Calculations on cubic Mn$_6$FeGaN$_2$ (manganese iron gallium nitride) in No. 225 with r²SCAN yield a shear modulus of 79 GPa and a Young's modulus of 198 GPa.
Calculations on double perovskite Ba2NiMoO6 in Fm-3m with r2SCAN+U yield a formation energy of -2.49 eV per atom.
With r²SCAN, we obtain for FeCo3Ge in R-3m a calculated band gap of 0.00 eV.
Calculations on orthorhombic SrInAl intermetallic in No. 62 with r²SCAN yield a bulk modulus of 44 GPa.
Calculations on cubic Pt$_2$Sc$_2$O$_7$ (platinum scandium oxide) in No. 227 with r²SCAN yield a volume of 10.9 Å³ per atom.
Calculations on monoclinic Cu$_2$Al$_2$Te$_3$S in No. 5 with the RPA on the bulk modulus (on r2SCAN's orbitals) yield a bulk modulus by the RPA of 62.3 GPa.
With r²SCAN, we obtain for rhombohedral ZrFe$_6$Ge$_4$ (zirconium iron germanide) in No. 166 a formation energy of -0.22 eV per atom.
With r²SCAN, we obtain for monoclinic Ti$_5$CO$_2$N$_2$ in No. 12 a magnetic moment of 0.00 μB per atom.
Calculations on 4H-BaMnO$_3$ in No. 194 with r2SCAN+U yield a formation energy of -2.53 eV per atom.
Calculations on Ba3As14 in P21/c with HSE yield a calculated least direct gap of 1.90 eV.
In the lab, Li2PtGa (F-43m) shows a volume of 13.97 Å³/atom (diffraction). With r²SCAN, we obtain for cubic Li$_2$PtGa intermetallic in No. 216 a volume of 13.6 Å³ per atom.
Calculations on tetragonal Ga$_2$GeS in No. 122 with DD-RSH-CAM with spin-orbit coupling yield a calculated band gap of 1.62 eV.
Calculations on olivine-type Mg$_2$SiSe$_4$ with r²SCAN yield a volume of 23.4 Å³ per atom.
Calculations on triclinic RuC$_4$O$_4$F$_6$ in No. 2 with r2SCAN+rVV10 (remark: the magnetic order is undecided) yield a magnetic moment of 0.07 μB per atom.
Calculations on C15 ZrZn$_2$ with r²SCAN yield a shear modulus of 73 GPa and a Young's modulus of 180 GPa.
Calculations on MgCdSn2As4 in I-4 with HSE yield a calculated band gap of 0.84 eV.